Calculated properties

Experimentally, bulk Ag2F (P-3m1) has a band gap of 0 eV (a metal, no gap). A (112̄0)-oriented surface of silver subfluoride (Ag₂F) (4.6 Å thick film) was studied in DFT (PBE), where its calculated energy gap equals 0.00 eV. Within DFT (PBEsol), the (001) B1 FRb surface (16.8 Å thick film) is found to have a surface energy of 0.16 J/m^2. When MnRh (tetragonal CuAu (L1_0) type, P4/mmm) is measured, the ordered moment is 2.3 μB (for Mn, 77 K, neutron diffraction). B2 MnRh was studied in DFT (PBE), where its average DOS within approximately ±0.4 eV of the Fermi level equals 0.750 states/eV per atom, its spin polarisation of the electronic states near the Fermi level equals 67.74 % and its largest on-site spin moment equals 3.322 μB. Within r2SCAN meta-GGA, SSeSn (space group Imma) is found to have a calculated direct band gap of 0.736 eV. Within r2SCAN+rVV10, the (11-20) surface of AlBN2 (space group P3m1) (4.3 Å film) is found to have an electron affinity of 2.81 eV. Within DFT (PBE), neutral K on the Na site in KLi₂NaSe₂ (space group P4mm) (supercell size: 24 atoms, reference: pure elements) is found to have a defect formation enthalpy ΔH_f of -0.20 eV. the (001) NbO₄Y surface (space group P2/c) (10.6 Å thick film) was studied in DFT-LDA, where its E_vac − E_VBM equals 7.37 eV. The (11-20) surface of HgZnBiBr (space group P3m1) (4.7 Å film) was studied in DFT (PBEsol), where its electron affinity equals 3.66 eV. the (112̄0) ordered Cd₀.₅Zn₀.₅Se surface (space group P3m1) (8.4 Å thick film) was studied in PBE+D3(BJ), where its E_vac − E_VBM equals 5.87 eV. Within DFT (PBE), a neutral Si vacancy (site 3 of 5) in GeSi5 (space group P2/m) (24-atom cell) (remark: doubtful: the cell, or its vacuum, may be too small for this result) is found to have a mean outward displacement of first-shell atoms from the defect site of 0.204 angstrom and a maximum change in position of a host atom of 0.858 angstrom. Within r2SCAN meta-GGA, the (112̄0) ordered Mg₀.₂₅Cd₀.₇₅Te surface (space group R3m) (6.9 Å thick film) (remark: doubtful: it includes the strain energy of another functional's geometry) is found to have a surface energy of 0.32 J/m^2. Within DFT (PBE), a neutral vacant Ni site (site 2 of 3) in Ge₂Ni₃Pt₅Si₆ (space group Pm) (supercell of 32 atoms) is found to have a mean outward displacement of first-shell atoms from the defect site of -0.053 angstrom and a maximum change in position of a host atom of 0.298 angstrom.